Simulation summary

Within GGA-PBEsol, Pd6Fe2V in No. 69 (remark: doubtful) is found to have a formation energy from the elements of -0.18 eV per atom.
Within HSE12s, a (001) slab of ZnNaKSe2 in No. 15 (10.8 Å thick film) is found to have a calculated min. direct gap of 2.865 eV.
Within GGA-PBEsol, the (11-20) surface of CaZrO3 in R3c (5.6 Å film) is found to have a calculated energy gap of 3.55 eV.
Within PET-OMat-S (machine-learned potential), a neutral H interstitial in Co3LuB2 in No. 191 (36 atoms per supercell, pure elements as reference) is found to have a formation energy E_f of 0.14 eV.
Substitutional Ge on the Ga site in ordered Sc0.4Ga0.2Al0.4N in No. 166 (1 of 4 replaced) was studied in HSE, where its substitution energy equals 2.08 eV.
The (110) surface of Mg3Zn2In in P4/mmm (6.9 Å film) was studied in r²SCAN+SOC (remark: doubtful: it includes the strain energy of another functional's geometry), where its surface energy σ equals 0.74 J/m².
Substitutional P on the O site (next to 6 La) in CdLa3O4 in No. 221 (6.25% P doping) was studied in r²SCAN, where its density of electronic states g(E) within roughly 0.4 eV on either side of the Fermi level equals 0.364 states/eV per atom.
A (100) slab of ordered Cd0.4Hg0.4Zn0.2Te in No. 119 (6.8 Å thick film) was studied in BEEF-vdW, where its ionization potential equals 5.18 eV.
The (11-20) surface of Ag4Cu3Al in R3m (4.2 Å film) was studied in r²SCAN, where its surface energy σ equals 1.22 J/m².
A sheet of ordered BiSbS1.5Se1.5 was studied in r²SCAN (remark: doubtful), where its electron affinity χ equals 4.39 eV.
A (11-20) slab of ordered In0.5Al0.5P0.75As0.25 in No. 156 (8.1 Å thick film) was studied in GGA-PBEsol, where its ionization potential equals 5.54 eV.
Substitutional Bi on the Cd site (next to 3 S and 1 Se) in ordered Mg0.25Cd0.75S0.75Se0.25 in No. 1 (1 of 12 replaced) was studied in MS1, where its total magnetic moment per cell equals 0.998 Bohr magnetons and its max. atomic spin moment m_s equals 0.328 Bohr magnetons.
Within HSE, a (010) slab of AlZn5Cu6 in No. 65 (18.9 Å thick film) (remark: doubtful: it includes the strain energy of another functional's geometry) is found to have a surface energy σ of 1.23 J/m².
Within GGA-PBEsol, Al4Sc3Y in No. 229 is found to have an atomic volume of 19.8 A^3/atom.
As measured, CrPS4 (C2/m) has an optical gap of 1.4 eV (optical absorption edge). Within r²SCAN+rVV10, chromium thiophosphate in No. 12 is found to have a calculated energy gap of 1.25 eV.
Co12Mo2WTi in No. 187 was studied in vdW-DF3-opt1, where its density of electronic states g(E) within roughly 0.4 eV on either side of the Fermi level equals 0.934 states/eV per atom.